Calculated properties

CoNi3Si2 (P-3m1, No. 164) | LDA (remark: doubtful: it includes the strain energy of another functional's geometry) | E_f -0.55 eV atom⁻¹
body-centered cubic Mo | revPBE | B_0 251 GPa; vs experimental value: bulk modulus = 262.6 GPa (298 K, ultrasonic pulse superposition)
MgCuO2 (P21/m) | r²SCAN | E_f -1.80 eV atom⁻¹
cubic NZr | PBEsol | volume per atom 11.8 Å³/atom; vs experimental value: volume = 11.99 Å³/atom (diffraction)
Al10Ni3Rh2 (P4/mmm, No. 123), (001) plane strained biaxially by +3% | PBEsol | volume per atom 16.3 Å³/atom
TaNbC2 (P-6m2) | MACE-MPA-0 (machine-learned potential) (remark: without LO-TO splitting) | highest Γ-point phonon frequency 479 cm^-1
CsInSe (Cmcm) | MACE-MPA-0 (machine-learned potential) (remark: without LO-TO splitting) | highest Γ-point phonon frequency 151 cm^-1
Cd2Se2SnTe (P3m1, No. 156) | PET-OMat-S (machine-learned potential) | E_f -0.40 eV atom⁻¹
O5TaV (P21/m, No. 11), (010) plane strained biaxially by -3% | r²SCAN | harmonic mean of the directional hole effective masses 2.111 mₑ | strain energy 24.42 meV per atom | half-trace of the in-plane stress tensor (compression negative) -10.95 GPa
As7Ga3In4 (R3m, No. 160), R3m ordering, 43% unlike pairs | WC (remark: doubtful: it includes the strain energy of another functional's geometry) | E_rel (reference: R3m ordering, 29% unlike pairs) 0.472 meV per atom
ordered CdTe0.25Se0.25S0.5 (Cm, No. 8) | PBEsol | m_e* 0.07 mₑ
wurtzite InN | PBE0 | calculated band gap E_g 1.21 eV; vs experimental value: band gap = 0.68 eV (300 K, direct)
ReW (Pm-3m, No. 221), pressure: 16 GPa | PBEsol | electronic density of states near the Fermi level (within about 0.2 eV) 0.788 states/eV per atom | Fermi velocity averaged over the Fermi surface 6.667 10⁵ m/s
NbO4V (P21, No. 4) | HSE06+D3(BJ) | calculated band gap E_g 1.65 eV
InS, sheet, +1.5% uniaxial strain along a shortest lattice vector | PBEsol | E_vac − E_CBM 4.55 eV
ordered Hf0.25Zr0.5Ti0.25N (Imm2, No. 44), (001) plane strained biaxially by -0.75% | PET-MAD-S 1.6 (machine-learned potential) | strain energy 2.329 meV per atom | half-trace of the in-plane stress tensor (compression negative) -4.433 GPa
Sr2NbSnO6 (I4/m) | PBEsol | ρ 5.867 g/cm3 | average nearest-neighbor distance 2.128 Å | lattice parameter along the a axis 5.722 Å | unit-cell edge length c 8.347 Å | average distance from the Nb site to its 6 nearest neighbors 1.996 Å
rosiaite (O6PbSb2), pressure: 6 GPa | PBE | static dielectric constant κ 13.7
Hf3NbSe8 (C2/m, No. 12) | PET-MAD-S 1.6 (machine-learned potential) (remark: without LO-TO splitting) | highest Γ-point phonon frequency 253 cm^-1
fluorite-type F2Sr, (110) plane strained biaxially by +1.6% | GW (G0W0 from PBE) | calculated band gap E_g 10.05 eV
27R-CSi (R3m, No. 160) | PET-OMat-S (machine-learned potential) | volume per atom 10.5 Å³/atom; vs experimental value: volume = 10.34 Å³/atom (27-layer polytype, diffraction)
Ba2FeTaO6 (P4/mmm) | vdW-DF-cx (remark: not the ground state) | electronic density of states near the Fermi level (within about 0.2 eV) 0.234 states/eV per atom | spin polarization around the Fermi energy -56.95 % | maximum spin magnetic moment on a single atom 3.543 μ_B
Co2NiCu (Imm2), +3.6% shear strain between [100] and [010] | PBEsol | average nearest-neighbor distance 2.430 Å | min. Co–1NN distance 2.424 Å | longest Co bond length in the first coordination shell 2.531 Å
TiAl (P-6m2) | MACE-MPA-0 (machine-learned potential) | volume per atom 16.5 Å³/atom